DFT results

DFT-LDA predicts that AlCoGe [P4/nmm, no. 129] has a net spin moment of 0.12 Bohr magnetons per atom.
AM05+SOC gives Al$_{3}$RhCo$_{2}$ [P4/mmm, no. 123] a net spin moment of 0.00 Bohr magnetons per atom.
PBEsol+SOC gives AlAg$_{2}$Co$_{3}$ [C2/m, no. 12] a net spin moment of 0.76 Bohr magnetons per atom.
PBE0 gives CrBa$_{2}$SbO$_{6}$ [Fm-3m, no. 225] (+1.5% biaxial strain in the (111) plane) a net spin moment of 0.30 Bohr magnetons per atom.
DFT (PBEsol) gives Sc4HfTiCo6 [I4/mmm] a net spin moment of 0.18 Bohr magnetons per atom.
DFT-LDA predicts that Sn$_{2}$Fe$_{9}$Si [Immm, no. 71] has a net spin moment of 1.31 Bohr magnetons per atom.
optB88-vdW gives IrMnTe [F-43m, no. 216] a net spin moment of 1.33 Bohr magnetons per atom.
HISS gives AgMnO2 [C2/m] (-2% biaxial strain in the (100) plane) (remark: not the ground state) a net spin moment of 1.00 Bohr magnetons per atom.
HSE06+D3(BJ) predicts that VAl$_{3}$O$_{4}$Cl$_{4}$ [Fmm2, no. 42] (on the lattice of Sc3VO4Cl4) has a net spin moment of 0.17 Bohr magnetons per atom.
r2SCAN meta-GGA gives Fe$_{5}$Ti [Cmmm, no. 65] (remark: doubtful) a net spin moment of 1.75 Bohr magnetons per atom.
WC gives CoPd2In2 [P3m1] a net spin moment of 0.26 Bohr magnetons per atom.
r2SCAN meta-GGA predicts that L10 FeNi (-3% uniaxial strain along [100]) has a net spin moment of 1.74 Bohr magnetons per atom. Measurements on unstrained Fe0.5Ni0.5 (alloy, Fm-3m) find a saturation moment per atom of 1.69 μB (experimental value quoted from Swartzendruber et al.).